* LiZnN (F-43m), +3% biaxial strain in the (111) plane: DFT (LDA) mean atomic volume 10 Å3/atom [experimental value: unstrained LiZnN (F-43m): volume 9.67 Å³/atom (diffraction)]
* B1 BaSe: DFT-PBEsol mean atomic volume 35 Å3/atom [experimental value: volume 35.94 Å³/atom (diffraction)]
* trigonal Zr2HfC2N (P3m1, #156): DFT-r2SCAN mean atomic volume 13 Å3/atom
* B2 HfRu (Pm-3m): DFT-PBEsol mean atomic volume 17 Å3/atom [experimental value: volume 16.90 Å³/atom (diffraction)]
* alpha-cristobalite GeO2 (P41212): PET-OMAD-S (machine-learned potential) mean atomic volume 15 Å3/atom [experimental value: GeO2 (P42/mnm): volume 9.21 Å³/atom (diffraction)]
* tetragonal AlAg (I41/amd, #141): DFT-PBEsol mean atomic volume 16 Å3/atom [experimental value: AlAg (R-3m): volume 17.18 Å³/atom (diffraction)]
* rock-salt KI: DFT-PBEsol mean atomic volume 43 Å3/atom [experimental value: volume 44.09 Å³/atom (diffraction)]
* rock-salt NaCl, at 6 gigapascals: PET-MAD-S 1.6 (machine-learned potential) mean atomic volume 19 Å3/atom [experimental value: NaCl (Fm-3m) at ambient pressure: volume 22.43 Å³/atom (diffraction)]
* w-BN (P63mc, #186), under biaxial strain of +1% in the (10-10) plane: non-SCC DFTB (tight binding) mean atomic volume 6 Å3/atom [experimental value: unstrained BN (F-43m): volume 5.91 Å³/atom (diffraction)]
* AlB2-type TiB2 (P6/mmm): DFT-r2SCAN mean atomic volume 9 Å3/atom [experimental value: volume 8.55 Å³/atom (diffraction)]
* rhombohedral ordered In0.5Ga0.5N (R-3m, #166), ε_[0001] = +2%, uniaxial: GFN1-xTB (tight binding) mean atomic volume 13 Å3/atom
* tetragonal CdK2Cl4 (I4/mmm, #139): DFT-PBEsol mean atomic volume 29 Å3/atom
* WNb3 (P4/mmm): DFT-PBEsol mean atomic volume 17 Å3/atom
* wurtzite ZnS (P63mc): Stillinger-Weber (force field) mean atomic volume 20 Å3/atom [experimental value: volume 19.81 Å³/atom (diffraction)]
* 3C-SiC (F-43m, #216): DFT-PBEsol mean atomic volume 10 Å3/atom [experimental value: volume 10.35 Å³/atom (diffraction)]
* CaPd2P2 (I4/mmm): PET-OMAD-S (machine-learned potential) mean atomic volume 16 Å3/atom
* Nb3CN (R3m): DFT-PBEsol mean atomic volume 12 Å3/atom
* beta-LiAl (Fd-3m), -2% biaxial strain in the (001) plane: PET-OMat-S (machine-learned potential) mean atomic volume 16 Å3/atom
* rock-salt BaTe (Fm-3m, #225), ε_[001] = -0.75%, uniaxial: DFT-PBEsol mean atomic volume 42 Å3/atom [experimental value: unstrained BaTe (Fm-3m): volume 42.62 Å³/atom (diffraction)]
* tetragonal Cu2CoTi (P4mm, #99): EAM (force field) (remark: doubtful: it relaxed to a cell whose proportions differ from the given one's by over 8%) mean atomic volume 13 Å3/atom
* tetragonal HfCo2Si2 (I4/mmm, #139): PET-OMAD-S (machine-learned potential) mean atomic volume 13 Å3/atom
* cubic Pt2Li (Fd-3m, #227): DFT-r2SCAN mean atomic volume 17 Å3/atom [experimental value: volume 18.29 Å³/atom (diffraction)]
* antifluorite K2Te: PBEsol+D3(BJ) mean atomic volume 42 Å3/atom [experimental value: volume 45.15 Å³/atom (diffraction)]
* rock-salt RbH (Fm-3m, #225): DFT-PBE mean atomic volume 28 Å3/atom [experimental value: volume 27.50 Å³/atom (diffraction)]